ZnSiO3 in Cm, no. 8 by DFT (r2SCAN) => me* 0.35 mₑ
GeSe in Pnma, no. 62 by PET-OMAD-S (machine-learned potential) => cell volume per atom 22 Å^3/atom [experimental value: volume = 22.57 Å³/atom (diffraction)]
YSb in Fm-3m, no. 225, using the ScSb cell parameters by DFT (PBEsol) => mean nearest-neighbor separation 2.904 Å, mean distance d_avg of the 6 nearest atoms from the Y site 2.904 Å
L12 Pd3Fe by DFT (PBEsol) => near-Fermi-level density of states (DOS, window half-width ≈ 0.2 eV) 0.880 states/eV per atom, avg. Fermi velocity vF 3.032 10⁵ m/s, spin polarization near the Fermi level -44.74 %, maximum spin magnetic moment on a single atom 3.200 μ_B [experimental value: ordered moment = 3 μB (for Fe, atomically ordered, neutron diffraction)]
Al5P2As3 in I-4m2, no. 119, ε_[100] = +2%, uniaxial by DFT (PBEsol) => elastic strain energy 2.916 meV/atom, uniaxial stress σ (positive in tension) 2.148 GPa
Mo2AlN3 in Immm, no. 71, under 8 GPa by DFT (PBEsol) => near-Fermi-level density of states (DOS, window half-width ≈ 0.2 eV) 0.284 states/eV per atom
Ti2CrMoAl12 in P4/mmm, no. 123, ε_[100] = +0.75%, uniaxial by MACE-MPA-0 (machine-learned potential) => elastic strain energy 0.255 meV/atom, uniaxial stress σ (positive in tension) 0.723 GPa
CsCl-type CsBr in Pm-3m, no. 221, under biaxial strain of -2.4% in the (110) plane by PET-OMAD-S (machine-learned potential) => elastic strain energy 4.651 meV/atom, half-trace of the in-plane stress tensor (compression negative) -0.873 GPa